## tetragonal Al3Co (P4/mmm, No. 123), (110) surface plane, 9.7 Å thick layer
GGA-PBE results
remark: doubtful
density of states within about 0.2 eV of the Fermi energy: 0.658 states/eV per atom

## rutile TiO2, (100) surface plane, 11.5 Å thick layer
revPBE results
ionization energy: 7.5 eV
expt.: TiO2 (P42/mnm): ionisation energy 7.67 eV (single crystal, (110) face, UPS work function plus XPS valence-band edge)

## ThCr2Si2-type Pd2BaAs2, (100) surface plane, 6.7 Å thick layer
GGA-PBEsol results
work function φ: 3.7 eV

## TiMoN2 (P-3m1), (10-10) surface, 7.4 Å film
DFT-LDA results
theoretical electronic band gap: 0.0 eV

## orthorhombic VReS3Te (Pmn21, No. 31)
SCAN results
hole effective mass mh* harmonically averaged over directions: 1.402 m_0

## monoclinic GaAl3Be2O8 (Pm, No. 6)
GGA-PBEsol results
remark: doubtful: it includes the strain energy of another functional's geometry
enthalpy of formation: -2.8 eV atom⁻¹

## chalcopyrite MgSiP2 (I-42d, No. 122)
HSE06@PBE results
theoretical electronic band gap: 1.9 eV
expt.: band gap 2.2 eV

## orthorhombic ZnPt3S6 (Cmmm, No. 65)
GGA-PBE results
theoretical electronic band gap: 0.0 eV

## SnPt3S3Se3Te2 (Pm)
MACE-MPA-0 (machine-learned potential) results
remark: doubtful: it relaxed to a cell whose proportions differ from the given one's by over 8%
K0: 28 GPa

## cubic S (Pm-3m, No. 221), (001) surface plane, 5.1 Å thick layer
GGA-PBE results
surface formation energy: 0.2 J m-2

## Mn4Si3Ge (R3), As substituting for Si, 16.7% As
AM05 results
remark: doubtful: the average over energy may be far from the value at the Fermi level itself, and can even change the other way
degree of spin polarisation around EF: -15.57 %

## tetragonal Ga2AlAs3 (I-4m2, No. 119)
GGA-PBE results
cell volume per atom: 24 Å³ per atom